DFT results

At the SG4 level, trigonal Cs2CeCl6 (space group P-3m1) shows a C33 of 14.11 GPa, a C44 of 3.01 GPa, a Poisson's ratio (Voigt–Reuss–Hill average) of 0.285, a polycrystalline longitudinal sound velocity of 2.132 km s⁻¹, a transverse wave speed cT in a polycrystalline solid of 1.169 km s⁻¹ and a Debye temperature ΘD from the average sound velocity of 120.7 K.

According to MACE-MPA-0 (machine-learned potential), cubic Zr3TiS (space group Pm-3m) has an enthalpy of formation of -0.32 eV per atom.

At the revTPSS level, hexagonal Mn5Si3 (space group P6_3/mcm) (+1% biaxial strain in the (0001) plane, other dimensions held) (remark: doubtful: the average over energy may be far from the value at the Fermi level itself, and can even change the other way) shows a D(E) averaged from about 0.4 eV below to about 0.4 eV above EF of 1.084 states/eV per atom.

At the v2-sregTM level, tetragonal Cr3Rh4 (space group I4/mmm) (+1.5% biaxial strain in the (001) plane) shows a D(E) averaged from about 0.2 eV below to about 0.2 eV above EF of 1.052 states/eV per atom.

At the r²SCAN level, rhombohedral RaSrSTe (space group R3m) (on the lattice of BaSrSTe) shows an electron effective mass of 0.41 m_e.

According to GGA-PBEsol, cubic Sr6TaO8 (space group Fm-3m) (-3% biaxial strain in the (001) plane, other dimensions held) has a D(E) averaged from about 0.4 eV below to about 0.4 eV above EF of 0.292 states/eV per atom, an elastic strain energy of 20.85 meV/atom and a mean biaxial stress (tension positive) of -6.996 GPa.

At the PBEsol+U+SOC level, orthorhombic CeRu2BP (space group Cmcm) shows a D(E) averaged from about 0.2 eV below to about 0.2 eV above EF of 1.116 states/eV per atom.

At the WC level, rhombohedral TlAlF6 (space group R-3) shows a harmonic mean of the directional hole effective masses of 2.713 m_e.

At the GGA-PBEsol level, tetragonal Ti5ZnSn2 (space group I4/mmm) (on the lattice of Ti5ZnGa2) shows a D(E) averaged from about 0.2 eV below to about 0.2 eV above EF of 0.887 states/eV per atom.

At the HSEsol level, tetragonal Rh3Ni3Ag2Al8 (space group P4/mmm) (on the lattice of Rh3Ni3Cu2Al8) shows a computed band-gap energy of 0.00 eV.

According to rVV10, a 2D sheet of ordered Hf0.75Ti0.25Se2 has an E_vac − E_CBM of 5.34 eV.

According to TM, hexagonal HfMnGaC (space group P-6m2) (remark: doubtful: it includes the strain energy of another functional's geometry) has an enthalpy of formation of -0.45 eV per atom.

According to GGA-PBEsol, rhombohedral YSc4N5 (space group R-3m) (-2% uniaxial strain along [1-100]) has an elastic strain energy of 5.579 meV/atom and a uniaxial tensile stress (negative in compression) of -7.459 GPa.

According to MN15-L, tetragonal Y2Ga2Sn2N (space group I4/mmm) has a computed band-gap energy of 0.00 eV.

At the PBEsol+U level, tetragonal CmSi2 (space group I4_1/amd) shows a D(E) averaged from about 0.2 eV below to about 0.2 eV above EF of 0.639 states/eV per atom, a DOS spin polarization near EF of -35.72 % and a largest on-site spin moment of 6.373 μB.

At the MACE-MPA-0 (machine-learned potential) level, rhombohedral Al6Sn5 (space group R-3c) (remark: without LO-TO splitting) shows an ω_max(Γ) of 262 cm⁻¹.

At the r²SCAN level, Hf5Cd3 (space group P4/mmm) (remark: doubtful) shows a mass density of 11.97 g/cc.

According to PET-OMat-S (machine-learned potential), orthorhombic TiNiPb (space group Cmcm) has a G_VRH of 41.60 GPa, a modulus of elasticity (Hill average) of 111.3 GPa, a maximum zone-centre vibrational frequency of the computational cell of 230.2 cm⁻¹, a Poisson's ratio (Voigt–Reuss–Hill average) of 0.338, a polycrystalline longitudinal sound velocity of 4.064 km s⁻¹ and a transverse wave speed cT in a polycrystalline solid of 2.013 km s⁻¹.

Measurements on CdGeP2 (I-42d) find a band gap of 1.8 eV (0 K). According to HSE06, chalcopyrite CdGeP2 has a computed minimum direct band gap of 1.722 eV.

According to HSE06+BSE, monoclinic Hf2NbVO8F2 (space group Cm) (at 4 GPa) has an electron–hole binding energy of the lowest direct excitonic state of 1.651 eV and a RI at 589 nm (incl. excitons) of 2.073.

Experimentally, LaOBr (P4/nmm) has an optical gap of 5.35 eV (powder, diffuse reflectance edge). According to HSE06+D3, LaOBr (space group P4/nmm) has a computed minimum direct band gap of 5.299 eV and a harmonic mean of the directional hole effective masses of 0.729 m_e.

At the SCAN+rVV10 level, monoclinic ordered HfTe0.25Se0.75 (space group C2) (+1.6% biaxial strain in the (010) plane) shows a volume of 20.2 Å3/atom.

At the PBEsol+DMFT level, orthorhombic MgCrGaO4 (space group Imma) (remark: not the ground state) shows a max. long-lived d moment (PM state) of 2.931 μB and a largest instantaneous d-shell magnetic moment of 3.066 μB.

At the vdW-DF3-opt1 level, hexagonal HfNb6P4 (space group P-6m2) shows a volume of 16.1 Å3/atom.